Crystal	Space group	Theory	Result	lab value
rhombohedral InSbTe₂	R3m	r2SCAN+rVV10, for its lowest face	surface energy γ 0.26 J/m^2	-
orthorhombic Sc₅In₂O₂	Imma	r2SCAN, for its lowest face	surface energy γ 1.01 J/m^2; work function Φ 3.54 eV	-
cubic Co₂₁B₆Sb₂	Fm3̄m	r2SCAN, for its lowest face	surface energy γ 1.97 J/m^2; work function Φ 4.65 eV	-
ε-TaN	P6̄2m	r2SCAN, for its lowest face	surface energy γ 2.58 J/m^2; work function Φ 4.01 eV	TaN (phase not stated): work function 4.3 eV (film, approximate, gate metal)
triclinic CuWO₄	-	r2SCAN, for its lowest face	surface energy γ 0.43 J/m^2; surface ionization energy 6.93 eV	-
orthorhombic Mg₆Ir	Cmcm	r2SCAN, for its lowest face	surface energy γ 0.85 J/m^2; work function Φ 3.40 eV	-
Ti2SiN	P63/mmc	r2SCAN, for its lowest face	surface energy γ 1.63 J/m^2; work function Φ 3.60 eV	-
tetragonal HfS	P4/nmm	r2SCAN, for its lowest face	surface energy γ 0.42 J/m^2; work function Φ 3.60 eV	-
monoclinic SrSb₂	C2/m	r2SCAN, for its lowest face	surface energy γ 0.25 J/m^2; work function Φ 3.78 eV	-
tetragonal ScHfSb	P4/nmm	r2SCAN, for its lowest face	surface energy γ 0.81 J/m^2; work function Φ 2.84 eV	-
thortveitite-type In2Ge2O7	C2/m	r2SCAN, for its lowest face	surface energy γ 0.97 J/m^2; surface ionization energy 7.73 eV	-
rock-salt InSe	-	r2SCAN+rVV10, for its lowest face	surface energy γ 0.25 J/m^2; work function Φ 4.68 eV	InSe (R3m): work function 4.5 eV ((001) face, XPS secondary-electron cutoff)
orthorhombic Zr₃ZnO	Cmcm	r2SCAN, for its lowest face	surface energy γ 1.60 J/m^2; work function Φ 3.51 eV	-
CaNiIn2	Cmcm	r2SCAN+rVV10, for its lowest face	surface energy γ 0.93 J/m^2; work function Φ 2.84 eV	-
monoclinic Y₄ZrN₅	C2/m	r2SCAN, for its lowest face	surface energy γ 1.21 J/m^2; work function Φ 1.86 eV	-
tetragonal LiEr₃Ir₂	P4/mmm	r2SCAN, for its lowest face	surface energy γ 0.58 J/m^2; work function Φ 3.10 eV	-
monoclinic Ti₂V₃C₄	C2/m	r2SCAN, for its lowest face	surface energy γ 1.81 J/m^2; work function Φ 4.03 eV	-
tetragonal MgHf₄N₅	I4/m	r2SCAN+rVV10, for its lowest face	surface energy γ 1.94 J/m^2; work function Φ 2.02 eV	-
triclinic Hg₂OBr₂	P1̄	r2SCAN, for its lowest face	surface energy γ 0.06 J/m^2; surface ionization energy 6.96 eV	-
orthorhombic Zr₅Ge₂Te₂	Cmce	r2SCAN+rVV10, for its lowest face	surface energy γ 0.66 J/m^2; work function Φ 3.88 eV	-
Gd2Hf2O7	Fd-3m	r2SCAN, for its lowest face	surface energy γ 1.29 J/m^2; surface ionization energy 5.65 eV	-
face-centered cubic Re	-	r2SCAN, for its lowest face	surface energy γ 2.61 J/m^2; work function Φ 5.17 eV	Re (P63/mmc): work function 5.1 eV (clean surface)
rhombohedral Zr₃GeTe₃	R3m	r2SCAN+rVV10, for its lowest face	surface energy γ 0.21 J/m^2; work function Φ 4.96 eV	-
rhombohedral Ti₃MnCo₄	R3̄m	r2SCAN, for its lowest face	surface energy γ 2.47 J/m^2; work function Φ 4.44 eV	-